DFT results

With LDA, we obtain for 21R-SiC (space group R3m, #160) ((11-20) plane strained biaxially by +1%) a volume of 10.4 Å³ per atom. In experiments on unstrained SiC (P3m1), the volume is 10.34 Å³/atom (diffraction).
Calculations on BaNaF3 (space group Pm-3m, #221) with AM05 yield an electron effective mass of 0.65 electron masses.
With PBE, we obtain for orthorhombic NiGe (space group Pnma, #62) ((010) plane strained biaxially by +0.8%) a longest distance from Ni to its first shell of neighbours of 2.831 Å and a strain normal to the (010) plane of -0.996 %.
Calculations on Sc8O8STe3 (space group P4/mmm) with MACE-MPA-0 (machine-learned potential) yield a formation energy of -2.89 eV per atom.
Calculations on NbTiO4 (space group Pmn2_1, #31) with r2SCAN yield a formation energy of -3.04 eV per atom.
Calculations on β-Si3N4 (space group P6_3/m, #176) (relaxed from P63/m) with PBE (remark: without LO-TO splitting) yield a highest zone-center phonon of 1027 cm⁻¹. Experiment gives it a highest zone-centre phonon of 1047 cm⁻¹ (Raman).
With MACE-MPA-0 (machine-learned potential), we obtain for ScGaAl2O6 (space group Cm) a formation energy of -2.90 eV per atom.
Calculations on AlCuTi2 (space group Pmmm, #47) (under +4.5% shear between [001] and [100]) with SevenNet-l3i5 (machine-learned potential) yield an energy relative to the unstrained cell of 2.640 meV/atom and a shear stress of 1.242 GPa.
Calculations on wurtzite BeO (space group P6_3mc, #186) with r2SCAN yield a hole mass (harmonic mean over directions) of 1.043 m_e.
With PBE+U, we obtain for VTlBaO4 (space group Pnma, #62) a volume of 18.2 Å³ per atom. When it is measured, the volume is 17.25 Å³/atom (diffraction).
Calculations on Rh2Sb (space group Fm-3m, #225) with LDA yield a density of states within about 0.2 eV of the Fermi level of 0.402 states/eV per atom and a mean Fermi velocity of 7.219 10⁵ m/s.
With HSE06@PBE, we obtain for a 2D sheet of HgZnBr4 (+3.6% in-plane biaxial strain) an ionization energy of 7.70 eV.